At the DFT (PBEsol) level, orthorhombic AgBaScSe3 (Cmcm, No. 63) shows a ΔE_f of -1.46 eV per atom.
At the DFT (PBEsol) level, monoclinic IO2PbSb (P21/m, No. 11) shows a bulk modulus of 34 GPa.
According to vdW-DF2, tetragonal S4Sc3 (I4/mmm, No. 139) has a ΔE_f of -2.16 eV per atom.
At the DFT (r2SCAN) level, CaBi2S4 (C2/m) shows a directional harmonic mean hole mass ⟨1/m_h*⟩⁻¹ of 0.818 m_0 and a highest zone-center phonon frequency of the computed cell of 272.7 cm⁻¹.
According to DFT (PBEsol), Re5Ga (Cmmm) (-1.5% biaxial strain in the (100) plane) has a volume of 14.3 Å³ per atom.
At the MACE-MPA-0 (machine-learned potential) level, trigonal Ge8PbSn3 (P3m1, No. 156) shows a volume of 27.6 Å³ per atom.
At the optB88-vdW level, tetragonal InLaSiZn2 (I4mm, No. 107) shows a DOS near E_F (about ±0.2 eV) of 0.360 states/eV per atom.
At the DFT (r2SCAN) level, trigonal HfVW (P3m1, No. 156) (at the lattice parameters of TiVW) shows a mean nearest-neighbor separation of 2.656 angstrom and an average Hf-site bond length (14 nearest neighbors) of 2.874 angstrom.
At the DFT (LDA) level, monoclinic C4La4OS3 (Cm, No. 8) (remark: doubtful: it includes the strain energy of another functional's geometry) shows a ΔH_mix relative to LaCO (C2/m) and LaCS (C2/m) of 58.05 meV/atom.
At the B3LYP level, tetragonal Cl2FRb (P4/mmm, No. 123) shows a calculated band gap of 4.19 eV.
According to MACE-MPA-0 (machine-learned potential), monoclinic O4PbSr2 (P21/m, No. 11) (4 GPa) has a volume of 18.1 Å³ per atom. In experiments on O4PbSr2 (Pbam) at ambient pressure, the volume is 15.47 Å³/atom (diffraction).
According to SevenNet-0 (machine-learned potential), orthorhombic Al2La2O2SSe3 (Pmc21, No. 26) has a bulk modulus of 63 GPa.
At the HSE12s level, monoclinic B2BaMgO5 (C2, No. 5) (+1% equibiaxial strain in (100)) shows a calculated band gap of 6.40 eV.
At the hybrid DFT (HSE06) level, orthorhombic InLa6Sn3 (Pmm2, No. 25) (remark: doubtful: it relaxed to a cell whose proportions differ from the given one's by over 8%) shows a volume of 33.4 Å³ per atom.
At the DFT (PBEsol) level, triclinic Mg3S2Te4Zn3 (P1, No. 1) shows a polycrystalline shear modulus in the Voigt-Reuss-Hill approximation of 18.17 GPa, an E_Hill of 48.41 GPa, a highest zone-center phonon frequency of the computed cell of 349.8 cm⁻¹, a ΔH_mix relative to Zn3STe2 (Imm2) and Mg3STe2 (Imm2) of 34.43 meV/atom, a Hill-averaged Poisson ratio of 0.332 and an aggregate compressional wave velocity V_P of 4.082 km/s.
According to optB88-vdW, tetragonal Sn2ZnZr (P4/mmm, No. 123) has a DOS near E_F (about ±0.2 eV) of 0.575 states/eV per atom and an average v_F of 6.494 10⁵ m/s.